Calculated properties

monoclinic Cu16Mg7PdS8Se24Si8(111) [Cm, no. 8] by r²SCAN => surface energy per unit area 0.49 J/m²
YBiO4 [P4/nbm] by HSE => calculated bandgap 2.53 eV
Sr8Hf3Ge5O24 [I4/mmm] by an optimally tuned hybrid (PBE-based) => SR exact-exchange weight from optimal tuning 26.3 %, spread of the Wannier function used for tuning 1.09 Å²
tetragonal Nb5Te4 [I4/m, no. 87] by r²SCAN+rVV10 => total magnetic moment per atom 0.00 μB/atom
trigonal Cd7Cl12F6Pb(0001) [P312, no. 149] by G0W0@r²SCAN, with the vacuum from r²SCAN => E_vac − E_VBM at the G0W0 level 9.91 eV, G0W0 electron affinity 5.86 eV
triclinic Hf7O16Pb [P1, no. 1] by r²SCAN => cell volume per atom 11.3 A^3/atom
cryolite-type CuF6Na3 [P2_1/c, no. 14] by r²SCAN+U => shear elastic modulus 28 GPa, modulus of elasticity 72 GPa
Cs2S4O13 [C2/c] by r²SCAN+rVV10 => cell volume per atom 16.9 A^3/atom
MnRh2Al4 [R-3m] by r²SCAN => calculated bandgap 0.00 eV
monoclinic AgCs10Cu4Nb4SbTe20 [C2, no. 5] by r²SCAN => heat of formation -0.79 eV/atom
cubic CoSbSc [F-43m, no. 216] by r²SCAN => spin polarization of the current (negative for minority spin) 0.00 %, lowest plasma frequency ωp along any direction 3.05 eV, largest principal plasma frequency 3.05 eV, ρ0λ 14.9 10⁻¹⁶ Ω m², ρ × λ (best axis) 14.9 10⁻¹⁶ Ω m², ρ0λ along the worst transport axis 14.9 10⁻¹⁶ Ω m²
monoclinic Cu3Ir8Li4Sb4Sc3Sn6Zr7(10-3) [Pm, no. 6] by r²SCAN (remark: may be polar) => surface energy per unit area 1.75 J/m²
tetragonal BeHgTe2 [I-42d, no. 122] by r²SCAN => total magnetic moment per atom 0.00 μB/atom
Zr3TaC4 [Pm-3m], (100) surface by the study of adsorption in HSE06 (starting from r²SCAN's structures) => E_ads(H) from HSE06 -0.46 eV
rhombohedral In3O6Sc [R-3, no. 148] by r²SCANh => heat of formation -2.31 eV/atom
monoclinic Al2C36MgSi34 [Cm, no. 8] by r²SCANh => calculated bandgap 3.00 eV
Cs20IrAs3S16F8 [C2] by r²SCAN => cell volume per atom 35.9 A^3/atom
cubic Cu2Mg3(110) [P4_132, no. 213] by DFT-LDA => surface energy per unit area 1.10 J/m²
triclinic Cl10Dy6Pt [P-1, no. 2] by r²SCAN+rVV10 => ρ_calc 5.50 g/cm³, energy above the convex hull of competing phases 19 meV atom⁻¹
SrZnO2 [P4/mmm] by HSE => calculated minimum vertical gap between the valence and conduction bands 1.01 eV, calculated band gap with SOC 0.59 eV; vs observed: SrZnO2 (Pnma): band gap = 3.95 eV (nanostructure, optical absorption edge)
tetragonal ordered Hg0.5Zn0.5SiAs2(121) [I-4, no. 82] by r²SCAN (remark: may be polar) => surface energy per unit area 0.69 J/m²
orthorhombic CaGeNa2O4 [Pmn2_1, no. 31] by a learned potential, on a structure that the potential relaxed and DFT didn't => volume after relaxation with a machine-learning interatomic potential instead of DFT 14.72 A^3/atom, energy of formation ΔEf from a machine-learned interatomic potential at the geometry optimized with that potential rather than DFT -2.360 eV/atom, energy relative to competing phases from a machine-learning potential, on a geometry optimized with the potential but not with DFT 37 meV atom⁻¹
rhombohedral Mg3Ni5Pt(01-12) [R-3m, no. 166] by r²SCAN => surface energy per unit area 1.78 J/m²
RaPdSi [Pnma] by r²SCAN => cell volume per atom 28.6 A^3/atom
InSe [P-3m1] by r²SCAN+rVV10 => ρ_calc 5.47 g/cm³, energy above the convex hull of competing phases -37 meV atom⁻¹, cohesive energy Ec 3.32 eV/atom; vs observed: InSe (phase not stated): density = 5.55 g/cm³
monoclinic Al2BCuGeN8Si2Zn [Pc, no. 7] by HSE => heat of formation -0.86 eV/atom
monoclinic LaNb3O9 [C2/m, no. 12] by GGA-PBEsol => total magnetic moment per atom 0.00 μB/atom
tetragonal ordered Ba0.25Ca0.75Te0.5Se0.5(111) [P4/nmm, no. 129] by r²SCAN+rVV10 => surface energy per unit area 0.46 J/m²
trigonal C2Ga2TaTi2(0001) [P-3m1, no. 164], sites: 2 by RPA, on RPBE's structures => RPA adsorption energy of CO -0.06 eV
hexagonal Pd2Ge [P-62m] by r²SCAN => heat of formation -0.52 eV/atom
trigonal Bi2Cl6S7SeW4(0001) [P3, no. 143] by r²SCAN => surface energy per unit area 0.02 J/m²
cubic ordered RhIn0.5Ga0.5(210) [Fm-3m, no. 225] by r²SCAN+rVV10 => electron work function 4.53 eV